Compound	Symmetry	System	Theory	Remark	Result	experiment
Ba3ZrTi2O9	P-3m1	-	DSH	-	calculated widest gap in the density of states around EF 4.504 eV; calculated gap between the highest occupied and lowest unoccupied levels 4.504 eV	-
Sr2Pt2Al3	C2/m	-	MACE-MPA-0 (machine-learned potential)	-	frequency of the lowest Γ-point optical mode (negative values denote imaginary frequencies) 66.13 cm^-1	-
GaAl3P4	Pmm2	biaxial ε∥ = -0.75% in (100) ∥ {110}_cubic	r²SCAN	-	median optical transition energy 5.159 eV	-
YPdGe2	P2_1/m	Zr-on-Y substitution (ZrY), site fraction 1/8	r²SCAN	-	unit-cell edge length a 3.966 Å; cell length b 4.226 Å; lattice constant c 9.345 Å; doped-site bond distance d_avg, averaged over the 14 nearest neighbours 3.229 Å; change in average atomic volume -1.296 %	-
GaAl2As2Sb	Imm2	In-on-Ga substitution (InGa), site fraction 1/9	M11	-	calculated widest gap in the density of states around EF 5.966 eV; calculated gap between the highest occupied and lowest unoccupied levels 5.966 eV	-
Pd4Cu3Sn2	C2/m	-	PBEsol	-	DOS near EF (about ±0.2 eV) 0.291 states/eV per atom; isotropic shear modulus μ (Hill approximation) 48.97 GPa; VRH-averaged elastic modulus E 133.7 GPa; Poisson's ratio (Hill) 0.365; vL (polycrystal) 4.634 km/s; transverse sound velocity vt of the polycrystalline aggregate 2.138 km/s	-
PtNi2Ag3O6	C2/m	(010) facet, 9.0 Å thin film	PET-OMat-S (machine-learned potential)	-	surface energy per unit area 0.82 J m⁻²	-
TaWSe2Te2	P3m1	neutral Ta vacancy (next to 6 Se), 36-atom cell, from the pure elements	HSE06	doubtful: it includes the strain energy of another functional's geometry	formation energy 4.43 eV	-
ZrTiGe2O8	Cm	neutral O vacancy (VO) (site 1 of 8), supercell of 36 atoms	DD-RSH-CAM	-	calculated widest gap in the density of states around EF 4.066 eV; calculated gap between the highest occupied and lowest unoccupied levels 4.066 eV	-
HfTi2C3	I4/mmm	neutral C vacancy (VC) (next to 4 Hf and 2 Ti), 30-atom host supercell, chemical potentials taken from the elemental phases	r²SCAN	-	formation energy 1.06 eV	-
Ti3Nb	Amm2	-	r²SCAN	-	atomic volume 17.4 Å³ per atom	-
Cd4S3Se	Pmn21	Al substituting for Cd (site 1 of 3), 1 in 16	N12	doubtful: it includes the strain energy of another functional's geometry	substitution energy 0.20 eV	-
half-Heusler ErPdBi	-	-	PBEsol	-	unit-cell edge length a 6.641 Å; mass per unit volume 10.95 g/cm^3; avg. NN distance rNN 2.876 Å; average distance from Er to its 4 nearest neighbors 2.876 Å	a = 6.595 Å (300 K, powder X-ray diffraction)
α-Ta2C	P-3m1	-	OFR2	-	DOS near EF (about ±0.4 eV) 0.271 states/eV per atom	-
CdGeN2	Pna2_1	(010) facet, 6.9 Å thin film	PBEsol	-	conduction band minimum below the vacuum level 4.71 eV	-
Pb3ZnSSe3	Amm2	-	PET-OMAD-S (machine-learned potential)	-	elastic Debye temperature θD 158.8 K	-
AcLaS4	-	(010) film, about 8 Å thick (on the ordered crystal's own axes), with Y for the outermost Ac	SOGGA	-	conduction band minimum below the vacuum level 3.35 eV	-
U2BiN2	I4/mmm	(101) facet, 3.7 Å thin film	PBEsol	-	surface energy per unit area 1.36 J m⁻²	-
LaTa2Ir2	I4/mmm	-	PBEsol	-	DOS near EF (about ±0.4 eV) 0.615 states/eV per atom	-
CaNi2O5	Pmmn	-	PBEsol	doubtful	isotropic shear modulus μ (Hill approximation) 28.72 GPa; VRH-averaged elastic modulus E 78.40 GPa; Poisson's ratio (Hill) 0.365; vL (polycrystal) 5.890 km/s; transverse sound velocity vt of the polycrystalline aggregate 2.717 km/s; elastic Debye temperature θD 390.9 K	-
BiSe2	C2/m	ultrathin sheet, 3 layers thick	r2SCAN+D3(BJ)	-	valence band maximum below the vacuum level 5.01 eV	-
Pd6CuAs	I4/mmm	(100) facet, 6.1 Å thin film	HSE06	-	DOS near EF (about ±0.2 eV) 0.525 states/eV per atom	-
Hf2Zr3S7Se3	Cm	-	SevenNet-0+D3(BJ) (machine-learned potential)	-	ΔHf -1.55 eV atom⁻¹	-
Pd3Ni4Ge4	Imm2	Si-on-Ge substitution (SiGe) (9-fold site), site fraction 1/12	r2SCAN+SOC	doubtful: it includes the strain energy of another functional's geometry	substitution energy -0.60 eV	-
LaAu2ZnAl2	C2/m	Ni substituting for Au, 1 in 8	r²SCAN	-	substitution energy 0.54 eV	-
MgPt2Ga	I4/mmm	Cd substituting for Mg, 1 in 8	PBEsol	-	substitution energy 1.39 eV	-
YZrGe	I4/mmm	(100) facet, 8.2 Å thin film	HSE06	-	DOS near EF (about ±0.2 eV) 0.895 states/eV per atom	-
ScBiTe3	-	ultrathin sheet	WC	doubtful	valence band maximum below the vacuum level 5.95 eV	-
Hf2CuGe	P2_1/m	(010) facet, 3.7 Å thin film	r²SCAN	-	E_vac − EF 3.60 eV	-
CdHg2Zn3Te6	P31m	-	TASK	-	hole conductivity effective mass (directional harmonic mean) 0.258 m₀	-
BaCaPt	P4/nmm	(100) facet, 11.8 Å thin film	PET-OMat-S (machine-learned potential)	-	surface energy per unit area 0.32 J m⁻²	-
Ag3SbF12	P-1	neutral F vacancy (site 2 of 6), 32-atom cell	r²SCAN	-	highest spin moment of any atom 0.636 μB	-